Calculated properties

With r²SCAN+rVV10, we obtain for La3RhSb in Pnma, No. 62 a volume of 30.1 Å³ per atom.

With band alignment in G0W0 (on r²SCAN's bands), we obtain for the (001) SnO surface in Cmce, No. 64 a G₀W₀ ionization energy (IE) of the lowest-energy facet of 5.94 eV and an E_vac − E_CBM (G_0W_0) of 3.57 eV. In the lab, SnO (P4/nmm) shows an ionisation energy of 4.65 eV (film, p-type, measured in air, photoelectron spectroscopy in air) and an electron affinity of 3.8 eV (printed film about 4 nm thick, UPS).

With r2SCAN, we obtain for BiMn2O5 in Pbam a formation enthalpy of -1.87 eV atom⁻¹.

With r²SCAN+rVV10, we obtain for VW2O8 in C2/m, No. 12 (remark: the magnetic order is undecided) a maximum magnetic moment on an individual atom of 0.76 μB, a magnetization of 0.08 T, a Fermi-level spin polarization magnitude of 100 % and an E(lowest non-FM order) − E(FM) of 1 meV per magnetic atom.

Calculations on the (21-30) Zr6FeBi2 surface in P-62m, No. 189 (spin-unpolarized) with LDA yield a surface energy per unit area of 1.50 J/m².

With HSE06, we obtain for cubic perovskite KZnF3 a magnetic moment of 0.00 μ_B/atom.

Calculations on cubic SrSnO3 with r²SCAN+rVV10 yield a conduction-band density of states effective mass of 0.23 m₀, a DOS effective mass md* for holes of 5.35 m₀, a closest approach in energy of the next band to the lowest conduction band in the vicinity of the CBM of 3.45 eV, a smallest principal value of the conduction-band effective mass tensor of 0.24 m₀, an electron effective mass in the heaviest direction of 0.24 m₀ and an energy of the lowest opposite-spin conduction state above the conduction band minimum of 0.00 eV.

Calculations on CaYO(BO3) in Pnma, No. 62 with r2SCAN yield a magnetic moment of 0.00 μ_B/atom.

Calculations on the (10-17) surface of TlScTe2 in R-3m with r2SCAN yield a surface energy per unit area of 0.27 J/m².

Calculations on the (0001) surface of TiS2 in P-3m1 with r2SCAN yield a surface energy per unit area of 0.05 J/m².

With r2SCAN, we obtain for the (170) Ca3Pt2P3 surface in Cmcm, No. 63 a surface energy per unit area of 0.86 J/m².

With r²SCAN+rVV10, we obtain for the (201) surface of Pd4Se in P-421c a surface energy per unit area of 1.51 J/m².

With r2SCAN, we obtain for the (201) surface of SrZn2As2 in Pnma a surface energy per unit area of 0.65 J/m².

With r²SCAN+U, we obtain for dolerophanite (Cu2O(SO4)) a calculated band-gap energy of 1.96 eV.

Calculations on V(Rh)× in Cr3Rh7 in C2/m, No. 12 (Rh-rich) with r2SCAN yield an E_f of 2.01 eV.

With PBEsol, we obtain for the (103) NbAs surface in I4_1md, No. 109 a surface energy per unit area of 2.15 J/m².

With r2SCAN, we obtain for ScAl2CON in P63mc a ρ_calc of 3.49 g/cm^3, an E_hull (compound itself excluded from the hull) of 10 meV per atom and a crystal binding energy relative to isolated atoms of 6.23 eV atom⁻¹.

Calculations on CaGa in Cmcm, No. 63 with r2SCAN yield a formation enthalpy of -0.54 eV atom⁻¹.

With r2SCAN, we obtain for Mn6Si2B in P-62m, No. 189 a formation energy E_f of the most favorable swap defect between two different elements of 1.32 eV.

With r²SCAN+rVV10, we obtain for SnC6P2H18Cl4 in P2_1/c, No. 14 a rigidity modulus of 6 GPa and an elastic modulus of 15 GPa.

With r2SCAN, we obtain for TiGeO4 in I41md a volume of 9.9 Å³ per atom.

Calculations on Sc7In8NbF48 in R-3 with PBE0 (remark: the magnetic order is undecided) yield a maximum magnetic moment on an individual atom of 1.05 μB and a magnetization of 0.02 T.

With r²SCAN+U, we obtain for CrVO4-type TiPO4 a maximum magnetic moment on an individual atom of 0.70 μB, a magnetization of 0.00 T and an E(lowest non-FM order) − E(FM) of -20 meV per magnetic atom.

Calculations on the (10-12) Zr2V3Ni surface in P6_3/mmc, No. 194 with r2SCAN yield a surface energy per unit area of 2.27 J/m².

Calculations on V(K)× in KHS2O7 in P2_1/c, No. 14 (K-rich) with r2SCAN yield an E_f of 6.81 eV.

With r²SCAN+U+rVV10, we obtain for V7O13 in P-1, No. 2 a volume of 10.0 Å³ per atom. When it is measured, the volume is 9.93 Å³/atom (diffraction).

With QSGW, we obtain for wurtsalt ZnZrN2 a calculated band-gap energy of 3.68 eV.

With r2SCAN, we obtain for Ti4VGe3 in I4/mcm, No. 140 a calculated band-gap energy of 0.00 eV.

Calculations on Tl2HgSiSe4 in I-42m with HSE06 yield a calculated band-gap energy of 1.33 eV.

Calculations on Ca2CuGe in Amm2, No. 38 with r2SCAN yield a bulk elastic modulus of 45 GPa.

Calculations on the (112) LaNi2Si2 surface in I4/mmm, No. 139 with r2SCAN (remark: on (112), O next to La, H to La and Si) yield a dissociation barrier of adsorbed H2O (r2SCAN) of 0.53 eV and a TS energy for H2O bond scission calculated with the r2SCAN meta-GGA of -0.35 eV.

Calculations on Sc2BiSe in R-3m, No. 166 with PBEsol yield a volume of 22.7 Å³ per atom.